Calculated properties

| compound | symmetry | system | expt. | method | theoretical band gap [eV] |
|---|---|---|---|---|---|
| CdZnSe2 | P-4m2 | - | CdZnSe2 (alloy, F-43m): band gap = 2.1 eV (experimental value quoted from Adachi's 2009 compilation) | WC | 0.68 |
| Cu3La2AlO6 | C2/m | - | - | HSE06 | 3.26 |
| AlB2N2P | I-4m2 | - | - | rev-vdW-DF2 | 1.23 |
| cubic zinc sulfide | - | -2.4% strain along the [111] axis, no transverse cell relaxation | unstrained ZnS (sphalerite, F-43m): band gap = 3.6 eV | PBEsol | 2.09 |
| B2AlSb3 | I-4m2 | - | - | HSE06@PBE | 0.89 |
| AlH3 (aluminum hydride) | R-3c | P = 1.5 GPa | AlH3 (R-3c) at ambient pressure: optical gap = 3.72 eV (powder, UV-vis diffuse reflectance absorption edge) | PBE | 2.27 |
| hcp rhenium | - | biaxial ε∥ = +3%, (10-10) plane | unstrained Re (P63/mmc): band gap = 0 eV (a metal, no gap) | PBE | 0.00 |
| ZrPtGe | F-43m | P = 3 GPa | - | GW (G₀W₀@PBEsol) | 1.55 |
| rock-salt titanium nitride | - | +1.2% [001] uniaxial strain | unstrained TiN (rock-salt (B1), Fm-3m): band gap = 0 eV (a metal, no gap) | r2SCAN | 0.00 |
| rock-salt SrSe | Fm-3m | - | band gap = 3.81 eV (NaCl type, single crystal, 2 K, indirect, X conduction band to Gamma valence band) | GW (G₀W₀@PBE) | 3.48 |
| MgZn3Se4 | I-42m | - | - | HSE06@PBE | 2.62 |
| α-calcium fluoride | - | biaxial ε∥ = +4.5%, (001) plane | unstrained CaF2 (Fm-3m): band gap = 12.6 eV | PBEsol | 6.51 |
| hexagonal close-packed zinc | - | +1.2% [11-20] uniaxial strain | unstrained Zn (P63/mmc): band gap = 0 eV (a metal, no gap) | PBE | 0.00 |
| zinc-blende HgSe | F-43m | - | band gap = 0.0 eV (zero-gap material) | WC | 0.00 |
| cubic rhenium trioxide | - | -0.75% [110] uniaxial strain | unstrained ReO3 (Pm-3m): band gap = 0 eV (a metal, no gap) | PBE | 0.00 |
| AlBNP | P3m1 | +0.5% uniaxial strain along [11-20] | - | LDA | 1.11 |
| GaSc3N4 | R-3m | - | - | PBEsol | 0.41 |
| antifluorite Rb2S | Fm-3m | -1.6% biaxial strain in the (001) plane | - | PBE0@PBE | 3.78 |
| LiBC (lithium borocarbide) | P6_3/mmc | -0.5% [1-100] uniaxial strain | - | GLLB-SC | 1.99 |
| ScInN2 | P3m1 | - | - | PBEsol | 1.44 |
| zinc-blende AlP | F-43m | +1.6% biaxial strain in the (110) plane | unstrained AlP (sphalerite, F-43m): band gap = 2.5 eV (298 K) | HSE06@PBE | 2.19 |
| ZnO (zinc oxide) | F-43m | P = 6 GPa | ZnO (zinc blende, F-43m) at ambient pressure: band gap = 3.27 eV | GW (G₀W₀@PBE) | 1.93 |
| SnSiO4 | I4_1md | - | - | r2SCAN | 3.13 |
| LiBSiO4 | I-4 | P = 5 GPa | - | PBEsol+D3(BJ) | 6.79 |